First-principles data

| Compound | Symmetry | System | Method | Calculated minimum vertical band gap [eV] | measured |
|---|---|---|---|---|---|
| Sn9Si7 | Cm | - | DFT (r2SCAN) | 0.168 | - |
| PbZrO3 | Amm2 | - | HSE06@PBE | 3.953 | - |
| Rb2AgInCl6 double perovskite | Fm-3m | - | HSE06@PBE | 2.236 | - |
| SnS2 | I-42d | +1.2% biaxial strain in the (001) plane | HSE06@PBE | 2.869 | unstrained SnS2 (P-3m1): smallest direct gap 2.88 eV (optical measurement) |
| PbSb2O6-type SrSb2O6 | P-31m | - | DFT (LDA) | 3.176 | - |
| TaNbO5 | Pmc21 | +3% biaxial strain in the (010) plane, other dimensions held | RPBE | 2.534 | - |
| zinc-blende GeC | F-43m | - | HSE06@PBE | 4.507 | - |
| Ca2Mg2OF6 | Pmmn | -1% biaxial strain in the (001) plane | HSE06@PBE | 6.545 | - |